DFT results

## rhombohedral K3MnIn3Br8 [R-3m, No. 166]
r2SCAN+U+rVV10 results
formation energy relative to the convex hull: 61 meV per atom
theoretical density: 3.52 g/cm3

## tetragonal Ag2MnF6 [P4_2/mnm, No. 136]
r2SCAN+U results
number of electrons in occupied 4d states per Ag atom: 9.9
silver 4d band centre (filled states only, valence band top at zero): -0.78 eV
number of electrons in occupied 3d states per Mn atom: 4.6
manganese 3d band centre (filled states only, valence band top at zero): -5.03 eV
number of electrons in occupied 2p states per F atom: 5.6
fluorine 2p band centre (filled states only, valence band top at zero): -4.16 eV

## tetragonal LaNi2SnAs [P4/nmm, No. 129]
DFT (r2SCAN) results
density of states at the Fermi level: 0.69 per eV per atom

## orthorhombic Nd3Cu4Ge4 [Immm, No. 71]
DFT (r2SCAN) results
Re εr at 633 nm wavelength: 6.3
ε″(633 nm): 16

## rhombohedral K3Bi3MnSe8 [R-3m, No. 166]
r2SCAN+rVV10 results
magnitude of the Bi quadrupole coupling constant: 48.5 MHz
highest pure quadrupole resonance frequency of bismuth: 8.05 MHz
electric field gradient (EFG) Vzz at manganese nuclei: 0.33 ×10²¹ V/m²
manganese electric field gradient (EFG) asymmetry parameter: 0.08
magnitude of the Mn quadrupole coupling constant: 2.61 MHz
highest pure quadrupole resonance frequency of manganese: 0.783 MHz

## AgCd2InS4 [I-42m]
r2SCAN+rVV10 results
B/G: 4.24
longitudinal speed of sound: 4.12 km s⁻¹
transverse sound velocity: 1.75 km s⁻¹
mean sound velocity vm: 1.97 km s⁻¹
Debye temperature θD: 202 K
minimum lattice thermal conductivity: 0.50 W/m·K

## orthorhombic C6H4CrErNO6 [P2_12_12_1, No. 19]
hybrid DFT (HSE06) results
remark: 4f levels left out
calculated smallest valence-to-conduction band separation at the same k-point: 3.68 eV

## Sc6Ni5Pd [Cmmm]
DFT (r2SCAN) results
unscreened Drude ħω_p: 6.10 eV
unscreened plasma energy (minimum over polarisation directions): 6.01 eV
first (lowest) plasmon energy: 13.00 eV
quasi-static Q_LSPR (−ε1/ε2) at 633 nm: 0.21
opaque-surface solar absorptance α_sol: 40 %
visible light transmittance of a 10 nm film: 49 %

## triclinic Fe(CO3)(O2) [P1, No. 1]
r2SCAN+U+rVV10 shifted to the HSE06 gap results
RI (long-wavelength limit): 1.95
clamped-ion dielectric permittivity ε(∞): 3.81
n(589 nm): 2.06
double refraction at long wavelengths: 0.364
birefringence (λ = 589 nm): 0.463
reciprocal dispersive power: 9.0

## tetragonal CrCo2Pt9 [P4/mmm, No. 123]
DFT (r2SCAN) results
theoretical density: 18.3 g/cm3

## tetragonal PdAg4Zn15 [P4/mmm, No. 123]
DFT (r2SCAN) results
ΔHf: -0.1 eV/atom

## monoclinic Hf4Cu2S [C2/m, No. 12]
DFT (r2SCAN) results
V/N: 18 Å3/atom

## tetragonal CaRhGeSi2 [I4mm, No. 107]
DFT (r2SCAN) results
CIE 1976 lightness: 78
CIELAB red-green coordinate a*: 8
yellowness (b*): 3
chroma in the CIE L*a*b* colour space: 8

## tetragonal La2CoIrN [P4/mmm, No. 123]
DFT (r2SCAN) results
number of electrons in occupied 5d states per La atom: 2.0
occupied La 5d band center relative to the Fermi level: -2.62 eV
number of electrons in occupied 4f states per La atom: 0.2
occupied La 4f band center relative to the Fermi level: -1.99 eV
number of electrons in occupied 3d states per Co atom: 7.5
occupied Co 3d band center relative to the Fermi level: -2.45 eV

## hexagonal Gd(SH)3 [P6_3/m, No. 176]
DFT (r2SCAN) results
on-site magnetic moment m_Gd: 7.00 μB

## tetragonal Ni2GaAl3 [P-4m2, No. 115]
DFT (r2SCAN) results
number of electrons in occupied 3p states per Al atom: 2.1
occupied Al 3p band center relative to the Fermi level: -3.60 eV

## monoclinic Rb3NaV2O7 [C2/m, No. 12]
r2SCAN shifted to the HSE06 gap results
RI (long-wavelength limit): 1.77
clamped-ion dielectric permittivity ε(∞): 3.13
n(589 nm): 1.81
double refraction at long wavelengths: 0.102
birefringence (λ = 589 nm): 0.109
reciprocal dispersive power: 30

## Ac2N2Te [C2/c]
DFT (r2SCAN) results
electric field gradient (EFG) Vzz at tellurium nuclei: 8.85 ×10²¹ V/m²
tellurium electric field gradient (EFG) asymmetry parameter: 0.81

## Ga2Te5 [I4/m]
r2SCAN with spin–orbit coupling results
band gap Eg including spin-orbit coupling (r2SCAN): 1.14 eV
experiment: Ga2Te5 (I4/m): smallest direct gap = 1.36 eV (film, optical absorption corrected for scattering)

## orthorhombic Ti3Fe4Si4 [Immm, No. 71]
DFT (r2SCAN) results
density of states at the Fermi level: 0.52 per eV per atom

## cubic Ra2OsO6 [Fm-3m, No. 225]
DFT (r2SCAN) results
ΔHf: -2.0 eV/atom

## monoclinic Zn2TeS [Cm, No. 8]
DFT (r2SCAN) results
slope of Eg versus pressure: 58.1 meV/GPa
calculated change in band gap per unit volumetric strain: -3.56 eV
calculated volume deformation potential of the minimum direct band gap: -3.56 eV
bulk modulus of elasticity: 61.3 GPa

## trigonal PtTeSe [P3m1, No. 156]
r2SCAN+rVV10 results
ΔHf: -0.4 eV/atom

## Ca3Ag4Ga4 [Immm]
DFT (r2SCAN) results
density of states at the Fermi level: 0.44 per eV per atom

## tetragonal MnAu5Sb [P4/mmm, No. 123]
DFT (r2SCAN) results
maximum integrated spin magnetization within an atomic sphere: 4.38 μB

## tetragonal Gd2SnH2 [I4/mmm, No. 139]
DFT (r2SCAN) results
Gd 5d projected DOS at the Fermi level (states/eV per Gd atom): 0.12
Gd 4f projected DOS at the Fermi level (states/eV per Gd atom): 0.017
Sn 5s projected DOS at the Fermi level (states/eV per Sn atom): 0.012
Sn 5p projected DOS at the Fermi level (states/eV per Sn atom): 0.11
H 1s projected DOS at the Fermi level (states/eV per H atom): 0.003

## SrRuVO6 [P3]
DFT (r2SCAN) results
electric field gradient (EFG) Vzz at strontium nuclei: -4.31 ×10²¹ V/m²
strontium electric field gradient (EFG) asymmetry parameter: 0.02
magnitude of the Sr quadrupole coupling constant: 31.8 MHz
highest pure quadrupole resonance frequency of strontium: 5.30 MHz
electric field gradient (EFG) Vzz at ruthenium nuclei: 1.60 ×10²¹ V/m²
ruthenium electric field gradient (EFG) asymmetry parameter: 0.09

## Na2SO4 [Pnma]
DFT (r2SCAN) results
ΔE(VB1–VB2): 0.00 eV

## tetragonal Sr2Ag3AuGa4 [P-4m2, No. 115]
DFT (r2SCAN) results
ħω_p: 5.27 eV
RMS Fermi velocity: 7.39 ×10⁵ m/s
resistivity–mean free path product (ρλ): 13.6 ×10⁻¹⁶ Ω m²
lowest plasma frequency ωp: 3.21 eV
Drude plasma energy (maximum over directions): 6.04 eV
resistivity–mean free path product along the best axis: 10.3 ×10⁻¹⁶ Ω m²

## triclinic Ac2CrTeO8 [P-1, No. 2]
hybrid DFT (HSE06) results
calculated bandgap: 2.4 eV

## monoclinic Np(SeO3)2 [P2_1/c, No. 14]
DFT (r2SCAN) results
hole effective mass at 7° from the a axis: 8.7 m_e
hole effective mass along [010]: 18 m_e
mh* (7° from c*): 21 m_e

## rhombohedral YHfN2 [R-3m, No. 166]
DFT (r2SCAN) results
remark: metallic, and in good metals electrons carry most of the heat
κe (Wiedemann–Franz, 300 K): 60 W/m·K
B/G: 1.36
longitudinal speed of sound: 6.82 km s⁻¹
transverse sound velocity: 4.15 km s⁻¹
mean sound velocity vm: 4.59 km s⁻¹
Debye temperature θD: 583 K
minimum lattice thermal conductivity: 1.5 W/m·K